Simulation summary

formula, symmetry, case, observed, theory, remark, result
rhombohedral TlIn, R-3m, "Ag at the Tl position (Ag_{Tl}), 1 in 16", -, PET-OMat-S (machine-learned potential), -, ΔE_sub 0.22 eV
rhombohedral Sb, R-3m, "neutral B interstitial, 32-atom cell", -, vdW-DF-C09, -, density of electronic states g(E) within roughly 0.4 eV on either side of the Fermi level 0.365 states/eV per atom
tetragonal Ti2HfCN2, I4/mmm, "Sn at the Ti position (Sn_{Ti}), 1 in 10", -, r2SCAN meta-GGA, -, density of electronic states g(E) within roughly 0.4 eV on either side of the Fermi level 0.331 states/eV per atom
rhombohedral magnesium silicon nitride, R-3m, "In at the Mg position (In_{Mg}), 1 in 7", "undoped MgSiN2 (wurtzite-type superstructure, orthorhombic, Pna21): band gap = 5.6 eV (powder, X-ray absorption and emission spectroscopy)", DFT (PBEsol), -, computed largest Eg near the Fermi energy 3.247 eV; computed E_gap (HOMO-LUMO) 0.000 eV
monoclinic InGa3Al2N6, Pm, "neutral missing N atom (v_{N}) (site 4 of 6), 24-atom cell", -, AM05, -, computed largest Eg near the Fermi energy 1.340 eV; computed E_gap (HOMO-LUMO) 0.000 eV
ScVSi2S2, P4mm, "neutral V vacancy, 24-atom cell", -, DFT (PBE), -, density of electronic states g(E) within roughly 0.4 eV on either side of the Fermi level 0.356 states/eV per atom
rhombohedral boron nitride, -, "2D slab, 4 layers", -, rev-vdW-DF2, -, cleavage energy 0.41 J/m^2
(010) m-zirconia surface, -, 5.2 Å film, ZrO2 (phase not stated): electron affinity = 2.07 eV, HSE06@PBE, -, electron affinity 1.39 eV
In6As2PSb3, P31m, -, -, DFT (PBE), "doubtful: the k-mesh, or the interpolation on it, may be too coarse", Voigt–Reuss–Hill shear modulus 20.02 GPa; Hill-averaged Young's modulus 51.88 GPa; polycrystalline Poisson's ratio ν (Hill average) 0.296; Vickers hardness HV from an empirical formula 3.023 GPa; longitudinal sound velocity vl (polycrystalline) 3.618 km s⁻¹; aggregate shear-wave velocity VS 1.949 km s⁻¹
Na4MgZnSi2O8, P1, -, -, DFT (PBE), -, ΔEf -2.29 eV per atom
tetragonal WGeSi, I4mm, -, -, DFT (PBE), without LO-TO splitting, highest Γ-point phonon frequency 360 cm^-1
(001) scheelite-type lead tungstate surface, -, 14.9 Å film, -, PBE0@PBE, -, electron affinity 3.17 eV
(0001) hcp copper surface, -, 22.7 Å film, Cu (Fm-3m): work function = 4.6 eV (typical value), MS2, -, work function 4.90 eV
Sr2SnTiO6, Fm-3m, -, -, DFT (PBE), doubtful, electron band mass 0.83 m_0
rhombohedral indium monotelluride, R3m, -, InTe (Fm-3m): volume = 29.22 Å³/atom (diffraction), PBE+D3, doubtful, average volume per atom 36.7 Å³/atom
(110) B3 aluminum phosphide surface, -, 9.7 Å film, -, DFT (PBEsol), doubtful: it includes the strain energy of another functional's geometry, surface energy 1.00 J/m^2